Simulation summary

When orthorhombic FePdOCl<sub>3</sub> (Pmn2<sub>1</sub>, #31) is calculated with r2SCAN+U+rVV10, the crystal density is 4.02 g/cm^3 and the energy above the convex hull of competing phases is 21 meV/atom.

When orthorhombic Na<sub>5</sub>TlS<sub>4</sub> (Pmn2<sub>1</sub>, #31) is calculated with an optimally tuned hybrid with spin-orbit coupling, the calculated band-gap energy is 3.5 eV.

We ran r2SCAN on monoclinic KGaSnSe<sub>4</sub> (P2, #3) and found that its crystal density is 4.11 g/cm^3 and its atomisation energy per atom is 3.23 eV per atom. In experiments on KGaSnSe4 (γ, cubic, Pa-3), the density is 4.347 g/cm³ (calculated from X-ray cell).

When orthorhombic Li<sub>4</sub>Fe<sub>2</sub>Ti<sub>2</sub>O<sub>9</sub> (Cmmm, #65) (compare: mixture) is calculated with LDA, the V<sub>0</sub> (LDA) is 9.34 Å^3/atom, the formation energy in the local density approximation is -2.440 eV per atom and the maximum atomic moment m<sub>max</sub> within the LDA is 3.18 μ_B.

When tetragonal Ba<sub>2</sub>AgIrO<sub>6</sub> (I4/m, #87) is calculated with r2SCAN, the mean atomic volume is 14 Å^3/atom.

When triclinic CoRuF<sub>8</sub> (P-1, #2) is calculated with r2SCAN (remark: the magnetic order is undecided), the largest local moment is 2.82 μ_B, the saturation magnetization is 0.00 T and the ferromagnetic stabilization energy relative to the lowest competing magnetic order is -19 meV per magnetic atom.

When tetragonal Ra<sub>3</sub>In<sub>2</sub>O<sub>5</sub>Cl<sub>2</sub> (I4/mmm, #139) is calculated with HSE06, the calculated direct gap E<sub>g</sub>^dir is 3.26 eV.

When beta-LiFePO<sub>4</sub> (element: Fe) is calculated with r2SCAN+U+V (U and V by linear response), the fundamental gap from Hubbard-corrected r2SCAN (r2SCAN+U+V) is 5.45 eV.

We ran r2SCAN on tetragonal Mn<sub>2</sub>ZnP<sub>2</sub> (P4<sub>2</sub>/nmc, #137) and found that its heat of formation is -0.4 eV per atom.

When monoclinic Li<sub>4</sub>NiFe<sub>3</sub>O<sub>8</sub> (P2/m, #10) is calculated with r2SCAN, the mean atomic volume is 9 Å^3/atom.

We ran r2SCAN on the (130) facet of orthorhombic Sr<sub>2</sub>TiO<sub>4</sub> (Pnma, #62) and found that its E<sub>surf</sub> is 0.9 J/m^2.

We ran r2SCAN+rVV10 on Rb2CaTa2O7 (I4/mmm) and found that its total magnetic moment per atom is 0.0 Bohr magnetons per atom.

When Cs<sub>2</sub>AgSbCl<sub>6</sub> double perovskite is calculated with r2SCAN, the bulk elastic modulus is 29 GPa.

We ran an optimally tuned hybrid (PBE-based, with a spin-orbit correction) on trigonal Ba<sub>2</sub>ThP<sub>2</sub>S (P-3m1, #164) and found that its calculated E<sub>g</sub>^dir − E<sub>g</sub> (optimally tuned hybrid) is 0.17 eV.

When monoclinic Na<sub>2</sub>CaO<sub>2</sub> (C2/c, #15) is calculated with r2SCAN, the heat of formation is -2.0 eV per atom.

We ran r2SCAN+rVV10 on triclinic YAuO<sub>2</sub>(SeO<sub>4</sub>) (P-1, #2) and found that its total magnetic moment per atom is 0.0 Bohr magnetons per atom.

We ran r2SCAN on orthorhombic BaCu<sub>2</sub>P<sub>4</sub> (Fddd, #70) and found that its G-modulus is 46 GPa and its E-modulus is 115 GPa.

When rhombohedral CrF<sub>3</sub> (R-3c, #167) is calculated with r2SCAN+rVV10, the heat of formation is -3.1 eV per atom. As measured, it has a formation enthalpy of -1147 kJ/mol, or -2.971 eV/atom (298.15 K, critical assessment of measured equilibria).

When tetragonal Li<sub>5</sub>PrO<sub>4</sub> (I-4, #82) (permittivity: PBEsol) is calculated with an optimally tuned hybrid (PBE-based, from PBEsol's permittivity) (remark: 4f levels left out), the calculated E<sub>g</sub>^dir − E<sub>g</sub> (optimally tuned hybrid) is 0.31 eV, the tuned fraction of short-range exact exchange is 29.3 % and the position variance ⟨r²⟩ − ⟨r⟩² of the tuning Wannier function is 1.26 Å².

We ran r2SCAN on Na2LiCoO4 (P-1, no. 2) and found that its heat of formation is -1.5 eV per atom.

We ran r2SCAN on FeCr3S6 (P21/m) and found that its mean atomic volume is 18 Å^3/atom.

When ErPt2Au (P4/mmm) is calculated with r2SCAN (remark: 4f moments left out), the total magnetic moment per atom is 0.0 Bohr magnetons per atom.

When NaAlSnO4 (P-6, no. 174) (compare: mixture) is calculated with PBEsol against the same mixture, the PBEsol decomposition energy ΔE<sub>decomp</sub> (compound minus competing-phase mixture) is 35 meV/atom.

We ran PBE on orthorhombic K<sub>2</sub>NiP<sub>2</sub> (Cmcm, #63) and found that its mean atomic volume is 26 Å^3/atom. Experiment gives it a volume of 24.76 Å³/atom (diffraction).